DFT results

PET-MAD-S 1.6 (machine-learned potential) predicts that Al₈Si in No. 139 has a cell volume per atom of 15.7 A^3/atom.
DFT (LDA) gives RuCuAl2 in P63mc a cell volume per atom of 13.9 A^3/atom.
DFT-r2SCAN gives CdMgO₂ in No. 123 a cell volume per atom of 11.6 A^3/atom.
WC gives cubic BaMoO₃ (-0.5% uniaxial strain along [001]) a cell volume per atom of 12.9 A^3/atom.
DFT-PBEsol predicts that ZnSiO₃ in No. 161 has a cell volume per atom of 8.4 A^3/atom. Measurements on ZnSiO3 (C2/c) find a volume of 11.05 Å³/atom (diffraction).
PET-OMat-S (machine-learned potential) gives TiVCo₂Sb₂ in No. 115 a cell volume per atom of 16.7 A^3/atom.
DFT-PBEsol gives CdSbS₂Br in No. 12 a cell volume per atom of 23.9 A^3/atom. Measurements on CdSbS2Br (C2/m) find a volume of 24.56 Å³/atom (293 K, diffraction).
PET-OMAD-S (machine-learned potential) gives beta-TaNO a cell volume per atom of 10.6 A^3/atom. As measured, TaNO (P21/c) has a volume of 10.76 Å³/atom (diffraction).
DFT-r2SCAN gives InAl2NAs2 in P3m1 (+1.5% biaxial strain in the (0001) plane) a cell volume per atom of 20.6 A^3/atom.
SCAN+rVV10 gives TiAuZn₂ in No. 216 a cell volume per atom of 14.9 A^3/atom.
DFT (LDA) gives MgRh₂ in No. 227 a cell volume per atom of 15.2 A^3/atom.
DFT (LDA) gives Ge₅HfN₈ in No. 166 a cell volume per atom of 10.4 A^3/atom.
DFT-PBEsol predicts that CdHgSe₂ in No. 31 has a cell volume per atom of 28.5 A^3/atom.
DFT-HSE06 predicts that MgZr₂C in No. 166 has a cell volume per atom of 18.7 A^3/atom.
DFT-PBEsol gives Ba₂Cu in No. 38 a cell volume per atom of 40.3 A^3/atom.
DFT-HSE06 predicts that CrGaV₂O₈ in No. 12 has a cell volume per atom of 11.5 A^3/atom.
DFT-PBEsol gives Ti₄IrAg in No. 123 a cell volume per atom of 15.9 A^3/atom.
OFR2 gives Ni₄AgIn in No. 65 a cell volume per atom of 12.8 A^3/atom.
MACE-MPA-0 (machine-learned potential) predicts that BaLaCuO₄ in No. 107 (+1% biaxial strain in the (001) plane) has a cell volume per atom of 14.7 A^3/atom.
rVV10 gives WVS₃Te in No. 156 a cell volume per atom of 20.2 A^3/atom.
DFT-PBEsol predicts that SrZn5 in P6/mmm has a cell volume per atom of 18.9 A^3/atom. Measurements on SrZn5 (Pnma) find a volume of 19.59 Å³/atom (diffraction).
DFT-PBEsol gives Tl₂PbI₄ in No. 12 a cell volume per atom of 40.8 A^3/atom.
DFT-HSE06 gives MnCo5Pd2 in I4/mmm a cell volume per atom of 13.3 A^3/atom.
DFT-r2SCAN predicts that rhombohedral LaFeO₃ has a cell volume per atom of 12.2 A^3/atom. Experimentally, LaFeO3 (Pnma) has a volume of 12.10 Å³/atom (50 K, diffraction).
DFT-PBEsol predicts that Zn₆S₂TeSe₃ in No. 1 (-0.75% uniaxial strain along [001]) has a cell volume per atom of 22.0 A^3/atom.
DFT-HSE06 gives LuInSe₂ in No. 160 (-0.5% biaxial strain in the (0001) plane) a cell volume per atom of 27.7 A^3/atom.
SCAN+rVV10 gives Au2SiTe3 in Cmc21 a cell volume per atom of 30.0 A^3/atom.
N12 predicts that MgFe2O3 in C2/m (at 3 GPa) (remark: not the ground state) has a cell volume per atom of 9.1 A^3/atom.
DFT-HSE06 predicts that Pb5SSe2Te2 in R3m has a cell volume per atom of 30.8 A^3/atom.
PET-OMAD-S (machine-learned potential) predicts that Zr₂NbN in No. 194 has a cell volume per atom of 16.4 A^3/atom.
DFT-HSE06 gives Na₂ClBr in No. 166 a cell volume per atom of 24.7 A^3/atom.
non-SCC DFTB (tight binding) gives SiO₂ in No. 5 (-2.4% biaxial strain in the (010) plane) a cell volume per atom of 13.6 A^3/atom. Measurements on unstrained SiO2 (P3221) find a volume of 12.56 Å³/atom (diffraction).